Formula  Symmetry  Case  Functional  Remark  Result  observed
RbC8  P6/mmm  (0001) plane strained biaxially by +1%  PBE+D3  -  density of states N(E) averaged over approximately EF ± 0.2 eV 0.241 states/eV per atom; half-trace of the in-plane stress tensor (compression negative) 6.071 GPa  -
AuCuIn  Cmcm  -  PBE  -  density of states N(E) averaged over approximately EF ± 0.2 eV 0.277 states/eV per atom  -
YAlO3  R-3c  -  PBEsol  -  lowest zone-center optical phonon frequency (negative if imaginary) 12.77 cm-1; average electronic part of the relative permittivity 4.278; n_avg (long-wavelength limit, mean over directions) 2.068; optical birefringence (extraordinary minus ordinary) -0.048  YAlO3 (Pnma): refractive index = 1.938 (at 589 nm), size of the birefringence = 0.017 (single crystal, at 589 nm); YAlO3 (orthorhombic distorted perovskite (Pbnm), Pnma): electronic permittivity = 3.677 (single crystal, along a, 300 K, spectroscopic ellipsometry)
Mo4S3Te5  Pm  (001) plane strained biaxially by +3%  r²SCAN+rVV10  -  calculated bandgap 0.00 eV  -
SnSiO4  Cmmm  -  PBEsol  -  length of lattice vector a 6.278 angstrom; b 6.436 angstrom; c 2.956 angstrom; calculated density 5.860 g/cc; mean NN distance 1.844 angstrom; shortest Si nearest-neighbour distance 1.770 angstrom  -
CoAuSi2  Pmn21  -  PBE  -  average volume per atom 14.3 Å3/atom  -
Sc5AlN6  R3  -  MACE-MPA-0 (machine-learned potential)  doubtful; without LO-TO splitting  highest-frequency Γ mode without LO–TO splitting 559 cm-1  -
SiSn  F-43m  -  PBE  -  average volume per atom 28.2 Å3/atom  -
HfZrN2  C2/m  -  optB88-vdW  doubtful: it includes the strain energy of another functional's geometry  formation energy from the elements -2.16 eV per atom  -
Ni  Fm-3m  -  AM05  -  total magnetic moment per atom 0.58 μB per atom  saturation moment per atom = 0.604 μB (fcc)
VTaO4  I41md  -  r2SCAN  -  total magnetic moment per atom 0.33 μB per atom  -
GeSi3  C2/m  +0.75% uniaxial strain along [100]  PBE  -  length of lattice vector a 13.10 angstrom; b 3.917 angstrom; c 6.775 angstrom; calculated density 3.047 g/cc; mean NN distance 2.390 angstrom; shortest Ge nearest-neighbour distance 2.414 angstrom  -
Zn2As2O7  C2/m  -  PBE  -  average distance from the As site to its 4 nearest neighbors 1.724 angstrom  -
In3Cu5O4  Cm  at 3 GPa  r2SCAN  -  average volume per atom 15.2 Å3/atom  -
SnS2  I-42d  -  AM05  -  directionally averaged hole effective mass (harmonic mean) 0.575 m₀  -
Ba3CaTa2O9  P63/mmc  -  rSCAN  -  CBM effective mass 0.94 m₀  -